| Formula | Symmetry | System | Functional | Result | experimental value |
|---|---|---|---|---|---|
| rhombohedral Y2Mg2N3Cl | R-3m | - | HSE06 hybrid DFT | calculated VBM–CBM gap 2.21 eV | - |
| orthorhombic Eu2CoRhN2 | Pmmm | - | r2SCAN meta-GGA | calculated VBM–CBM gap 0.00 eV | - |
| tetragonal CsClF | I4/mcm | - | r2SCAN meta-GGA | volume 28.7 Å³/atom | - |
| rhombohedral Al7O3N5 | R3m | - | HSE06 hybrid DFT | calculated min. direct gap 3.67 eV | - |
| trigonal LiScZr2Se6 | P-31m | - | r2SCAN+rVV10 | heat of formation -1.66 eV per atom | - |
| (PCl3)(BrCl) | Cm | - | HSE06+D3 | volume 29.9 Å³/atom | - |
| orthorhombic Ba5Mn2O9 | Imm2 | - | PBE+U | magnetic moment 0.00 μB/atom | - |
| cubic YNi4Tl | F-43m | - | r2SCAN meta-GGA | heat of formation -0.24 eV per atom | - |
| orthorhombic LaTiO3 | Pnma | - | r2SCAN meta-GGA | largest atomic magnetic moment 0.55 Bohr magnetons; J_s 0.00 T; abs((N_↑ − N_↓)/(N_↑ + N_↓)) at E_F 0.0 %; magnetic energy difference ΔE = E_other − E_FM (lowest-energy other order) -14 meV per magnetic atom | ordered moment = 0.46 μB (orthorhombic, for Ti); LaTiO3 (phase not stated): saturation moment per atom = 0.0014 μB (polycrystal, 4.2 K, weak ferromagnet, approximate value) |
| hexagonal MnCo3 | P63/mmc | - | r2SCAN meta-GGA | largest atomic magnetic moment 3.37 Bohr magnetons; J_s 2.22 T; abs((N_↑ − N_↓)/(N_↑ + N_↓)) at E_F 71 %; magnetic energy difference ΔE = E_other − E_FM (lowest-energy other order) 38 meV per magnetic atom | Co0.75Mn0.25 (alloy, Fm-3m): ordered moment = 0.6 μB (for Co, average moment), saturation moment per atom = 0.5 μB (magnetisation) |
| monoclinic LiAlSi2O6 | C2/c | - | DD-r2SCANH | energy by which the lowest direct gap exceeds the band gap with the DD-r2SCANH functional 0.10 eV | - |
| ScP2 | P21/c | - | r2SCAN meta-GGA | calculated VBM–CBM gap 0.00 eV | - |
| NaVO2 | R-3m | - | HSE06 hybrid DFT | band gap narrowing due to parallel spin alignment (HSE06) -0.12 eV; E_g (HSE06, FM) 2.52 eV | - |
| orthorhombic ordered NiSn0.5Ge0.5 | Pmn21 | - | r2SCAN meta-GGA | heat of formation -0.19 eV per atom | - |
| (SOCl2)2(Cl2) | P21/c | - | r2SCAN+D4 | volume 26.2 Å³/atom | - |
| monoclinic Cd2As2Te5 | C2 | - | r2SCAN meta-GGA | calculated VBM–CBM gap 1.07 eV | - |
| SrBe3O4 | P-62c | - | DFT (PBE) | volume 10.4 Å³/atom | volume = 10.21 Å³/atom (diffraction) |
| BiFeSiO5 | C2/c | - | r2SCAN meta-GGA | calculated VBM–CBM gap 1.45 eV | - |
| rhombohedral Mg(OH)Cl | R3m | - | rev-vdW-DF2 | heat of formation -1.94 eV per atom | Mg(OH)Cl (phase not stated): formation enthalpy = -191.3 kcal/mol (298 K) |
| tetragonal YNi2Ge2 | I4/mmm | compare: unasked | DFT (PBE) | DFT-PBE atomic volume 16.29 Å³/atom; PBE formation energy -0.697 eV per atom | - |
| BaPb3F8 | Pm | - | an optimally tuned hybrid (PBE-based) | tuned fraction of short-range exact exchange 36.9 %; position variance ⟨r²⟩ − ⟨r⟩² of the tuning Wannier function 1.35 Å² | - |
| rhombohedral NiTcO3 | R3c | - | r2SCAN+U | volume 10.4 Å³/atom | - |
| trigonal VReCl6 | P312 | - | HSE06 hybrid DFT | volume 27.9 Å³/atom | - |
| Mn3P | I-4 | - | r2SCAN meta-GGA | largest atomic magnetic moment 3.55 Bohr magnetons; J_s 0.00 T; abs((N_↑ − N_↓)/(N_↑ + N_↓)) at E_F 0.0 %; magnetic energy difference ΔE = E_other − E_FM (lowest-energy other order) -45 meV per magnetic atom | - |